Simulation summary

crystal  symmetry  case  experiment  method  remark  result
HfRhNi₂  P4/mmm  -  -  PBEsol+DMFT  -  largest lasting moment of a d shell in the paramagnet 0.157 μB; largest instantaneous moment of a d shell 1.188 μB
NaLi₂CrO₄  I4̄2m  (100) facet, thickness t = 7.5 Å  -  WC  -  magnetic moment 0.12 μB/atom
TiIrO₄  I4₁md  (110) facet, thickness t = 9.3 Å  -  r2SCAN+rVV10  doubtful: it includes the strain energy of another functional's geometry  surface energy 1.85 J/m2
ordered Rb₀.₈K₀.₂I  I4/mmm  (110) facet, thickness t = 14.5 Å  -  HSEsol  -  theoretical band gap 4.73 eV
AgAuTe  C2/m  -  -  PET-OMat-S (machine-learned potential)  doubtful: it relaxed to a cell whose proportions differ from the given one's by over 8%  formation energy -0.09 eV/atom
Cu3Nb2O8  P-1  -  a = 5.183, b = 5.486, c = 6.014 Å (triclinic, Cu3NbTaO8 type, 300 K, single crystal X-ray diffraction, on the paper's own axes)  PBEsol  not the ground state  lattice constant a 5.185 Å; lattice constant b 5.431 Å; lattice constant c 6.006 Å
B₄P₂AsSb  Pmm2  B-site Ge (next to 2 P and 2 Sb), substitution level 1/16  -  PBEsol+D3(BJ)  doubtful: it includes the strain energy of another functional's geometry  substitution energy 2.23 eV
SrCo₂Al₉  P6/mmm  Co-site Ni, substitution level 1/4  -  HISS  -  density of states within about 0.4 eV of the Fermi level 0.140 states/eV per atom